First-principles data

HSE06 run on lead tin telluride (PbSn₄Te₅) in C2/m finished: calculated E_g^dir = 0.393 eV
WC run on Cu2ZnSnS4 in I-4 (remark: without LO-TO splitting) finished: maximum zone-center phonon frequency (no LO-TO splitting) = 340 cm⁻¹; vs experimental value: highest zone-centre phonon 352 cm⁻¹ (single crystal, polarised Raman scattering)
PBEsol run on sodium cadmium antimonide (NaCdSb) in P6₃/mmc finished: C44 = 10.82 GPa, ν (Hill average) = 0.267, longitudinal sound velocity v_l (polycrystalline) = 2.929 km/s, polycrystalline transverse sound velocity = 1.652 km/s, θ_D from the mean sound velocity = 181.8 K; vs experimental value: NaCdSb (Pnma): longitudinal speed of sound 2.836 km/s (ceramic, measured speed of sound), transverse speed of sound 1.564 km/s (ceramic, measured speed of sound)
PET-OMat-S (machine-learned potential) run on ordered In₀.₂₅Ga₀.₂₅Al₀.₅N in P-42m, 2.5 GPa finished: direction-averaged lattice contribution to the thermal conductivity at room temperature = 87.14 W/(m K), basal-plane (⊥ c) lattice thermal conductivity at room temperature = 95.06 W/(m K), lattice thermal conductivity in the c direction at room temperature = 71.30 W/(m K), mean κ_lat of the monoisotopic crystal at room temperature = 89.07 W/(m K)
PBEsol run on CdZn₂STe₂ in I-4m2 (remark: doubtful) finished: static ε_r = 11.8
r2SCAN run on Ti₆HfAl intermetallic in P-6m2, under biaxial strain of +0.5% in the (0001) plane finished: volume = 17.8 Å3/atom
r2SCAN run on Ti₃PtS₃Se₅ in P3m1 finished: DOS within ~0.4 eV of E_F = 0.261 states/eV per atom
AM05 run on PdNi₂AgSn₂ intermetallic in Cmmm finished: DOS within ~0.2 eV of E_F = 0.500 states/eV per atom
r²SCAN+rVV10 run on Ti2GeN in P63/mmc finished: DOS within ~0.2 eV of E_F = 0.488 states/eV per atom
PET-OMat-S+D3(BJ) (machine-learned potential) run on MgZnGeO₄ in Imma finished: volume = 10.5 Å3/atom
PBEsol run on LiTlGeF6 in P312 finished: lowest optical-branch frequency at the BZ center (negative for an imaginary mode) = 49.64 cm⁻¹, mean clamped-ion dielectric constant = 2.333, directionally averaged long-wavelength refractive index = 1.527, extraordinary minus ordinary refractive index = 0.043
PET-OMAD-S (machine-learned potential) run on CuSbSe in Pnma finished: formation energy from the elements = -0.09 eV atom⁻¹
r2SCAN run on ordered Al₀.₅Ga₀.₅N in R3m, under biaxial strain of +0.8% in the (0001) plane finished: volume = 11.0 Å3/atom
MACE-MPA-0 (machine-learned potential) run on magnesium strontium oxide (Mg₃SrO₄) in Cmmm finished: formation energy from the elements = -2.63 eV atom⁻¹
HSE06 run on orthorhombic ruthenium diboride, under biaxial strain of +0.5% in the (010) plane finished: calculated energy gap = 0.00 eV; vs experimental value: unstrained RuB2 (Pmmn): band gap 0 eV (a metal, no gap)
PET-OMAD-S (machine-learned potential) run on calcium magnesium selenide (CaMg₇Se₈) in F-43m finished: enthalpy of mixing ΔH_mix from the F-43m end members MgSe and CaSe = 15.99 meV per atom, ν (Hill average) = 0.412, longitudinal sound velocity v_l (polycrystalline) = 4.169 km/s, polycrystalline transverse sound velocity = 1.614 km/s, θ_D from the mean sound velocity = 181.3 K